DFT results

Crystal; Symmetry; Method; Result; measured
NiGa2S4; P-3m1; r²SCAN+rVV10; calculated band gap 1.13 eV; band gap = 1.6 eV (0 K, indirect absorption edge against temperature)
AgTcCl6; Pc; r²SCAN+rVV10; formation enthalpy -0.88 eV/atom; -
Mg3BrCl5; P63cm, hexagonal; HSE; calculated direct band gap 6.63 eV; -
HgBO2; C2/c, monoclinic; r²SCAN+rVV10; net magnetization 0.00 μB per atom; -
RuMnLiCl6; C2, monoclinic; r²SCAN+U+rVV10; formation enthalpy -1.33 eV/atom; -
NiBeF5; P1, triclinic; r²SCAN+U; "max. atomic moment 1.65 Bohr magnetons; spontaneous magnetization 0.15 T; FM stabilisation energy against the most favourable competing order 5 meV per magnetic atom"; -
Mo2K3NF6; I4/mmm, tetragonal; r²SCAN; formation enthalpy -2.25 eV/atom; -
Cr2BeS4; Pnma, orthorhombic; r²SCAN; average volume per atom 16.5 Å³ per atom; -